Calculated properties

Crystal & Space group & Case & Theory & Result & lab value \\
\hline
BeLiBr$_3$ & C2/c & - & r2SCAN+rVV10 & lowest optic-mode frequency ω$_{opt}$,min 55 cm⁻¹; top of the phonon spectrum at Γ with the LO–TO correction applied 566 cm⁻¹; total bandwidth of hyperbolic dispersion 302 cm⁻¹; lowest IR-active phonon frequency 67 cm⁻¹ & - \\
MgBaS$_2$ & Cmc2$_1$ & - & r2SCAN+rVV10 & average volume per atom 26.0 Å3/atom & - \\
KNaNiO3 & C2/c & no spin & r2SCAN+U & density 3.67 g cm⁻³ & - \\
LaOsH9 & P-6m2 & - & r²SCAN & net magnetization 0.00 μB per atom & - \\
Zr3P & Pnma & - & PBEsol, quasi-harmonic to first order & mean linear thermal expansivity at 300 K calculated with the PBEsol functional 7.3 ×10⁻⁶ K⁻¹; mean linear CTE (300–1000 K, PBEsol) 7.8 ×10⁻⁶ K⁻¹; Grüneisen γ (PBEsol, 300 K) 1.38; PBEsol thermal pressure coefficient at 300 K 2.80 MPa/K & - \\
KCaP & P4/nmm & - & r²SCAN & theoretical band gap E$_g$ 2.18 eV & - \\
pyrite-type RhTe$_2$ & - & - & linear response in PBEsol & electron-phonon coupling constant λ 0.67 & - \\
NaK$_2$PO$_4$ & I-4 & - & r2SCAN+rVV10 & average volume per atom 15.1 Å3/atom & - \\
Lu$_2$CaS$_4$ & C2/m & - & HSE & theoretical direct gap E$_g$^dir 3.22 eV & - \\
ZnBeZr & P6$_3$/mmc & - & r²SCAN & net magnetization 0.00 μB per atom & - \\
Sr2Ir5B4 & Fmmm & - & r2SCAN with the coupling to phonons & electronic specific heat coefficient γ calculated with r2SCAN 19.59 mJ/(mol K²) & - \\
TiGaO$_3$I & R-3 & - & r2SCAN with independent particles and G0W0's gap, at long wavelengths & zero-frequency birefringence at the independent-particle level 0.121; index of refraction n(λ → ∞) at the independent-particle level 1.83 & - \\
Cd(NO3)Br & Cc & - & r2SCAN+rVV10 & density 3.98 g cm⁻³; cohesive energy 3.38 eV/atom & - \\
LuCuSeS & P21/m & no spin & r2SCAN+D4 & average volume per atom 20.8 Å3/atom & - \\
chalcopyrite FeCuS$_2$ & - & - & HSE & theoretical direct gap E$_g$^dir 1.74 eV; density 4.08 g cm⁻³ & density 4.2 g/cm³ (tetragonal, 298 K); FeCuS2 (I-42d): smallest direct gap 0.76 eV (film, spectroscopic ellipsometry) \\
Ga$_2$Mg & Imma & - & PBEsol with the coupling to phonons & electronic heat capacity coefficient γ$_{el}$ 4.75 mJ/(mol K²) & - \\
CeFeSi2 & P21/m & no spin & r²SCAN & average volume per atom 16.7 Å3/atom & - \\
CsCa2V3O10 & P4/mmm & - & HSE & theoretical band gap E$_g$ 1.26 eV & - \\
HfAl2 & Cmmm & - & r²SCAN & phonon-limited resistivity at 300 K along the most conductive direction (r2SCAN) 11.42 μΩ-cm; resistivity anisotropy ρ$_{max}$/ρ$_{min}$ (r2SCAN) 1.73; Ziman resistivity ρ$_e$-ph at T = 77 K (r²SCAN) 1.97 μΩ-cm; temperature coefficient of the phonon-limited resistivity at 300 K in r2SCAN 0.381 % per K; Drude relaxation time at 300 K (r2SCAN) 20.9 fs; ħω_p (r²SCAN) 3.96 eV & - \\
Ru$_2$Y & Fd-3m & - & r²SCAN & formation energy per atom -0.29 eV/atom & - \\
ZrO$_2$ & P4$_2$/nmc & - & r²SCAN & ε$_∞$ (r2SCAN) 5.07 & electronic permittivity 4.9 (tetragonal, average over directions) \\
HgBaS$_2$ & Pmc2$_1$ & - & r²SCAN & average volume per atom 28.4 Å3/atom & volume 27.86 Å³/atom (296 K, diffraction) \\
SnThTe & I4/mmm & - & r2SCAN+rVV10 & net magnetization 0.00 μB per atom & - \\
NaBiP2Se6 & P21 & - & r2SCAN+rVV10 & density 5.04 g cm⁻³; E$_{hull}$ (compound itself excluded from the hull) 6 meV per atom; cohesive energy 3.14 eV/atom & - \\
Na2BaSn & Pmmn & - & r²SCAN & average volume per atom 36.0 Å3/atom & - \\
W$_3$Cd$_2$Rb$_2$O$_{12}$ & R3 & - & r²SCAN & formation energy per atom -2.10 eV/atom & - \\
Al$_9$Fe$_2$Ba & P6/mmm & - & r²SCAN & net magnetization 0.00 μB per atom & - \\
ZnC$_2$H$_5$Cl & Pmn2$_1$ & - & HSE & theoretical direct gap E$_g$^dir 4.99 eV & - \\
OsAsP & P2/m & temperature: 300 & r²SCAN & r2SCAN-BTE phonon thermal conductivity at 300 K, maximised over all directions 31.89 W/(m·K); r2SCAN phonon thermal conductivity κ$_{ph}$ in the direction of poorest heat conduction at 300 K 23.47 W/(m·K); maximum-to-minimum directional phonon thermal conductivity ratio at 300 K from the r²SCAN functional 1.4; κ$_L$ (avg., isotopically pure, 300 K, r2SCAN-BTE) 28.41 W/(m·K); mean relative phonon linewidth at 300 K (r2SCAN) 0.5 %; fraction of the phonon thermal conductivity carried by interband tunneling at 300 K (r2SCAN BTE) 0.0 % & - \\
SrHF & P4$_2$/mmc & - & optB86b-vdW & net magnetization 0.00 μB per atom & - \\
cubic MoPbO$_3$ & - & - & r²SCAN & average volume per atom 12.9 Å3/atom & - \\
ScLiO$_2$ & I4$_1$/amd & - & HSE & theoretical direct gap E$_g$^dir 5.78 eV & - \\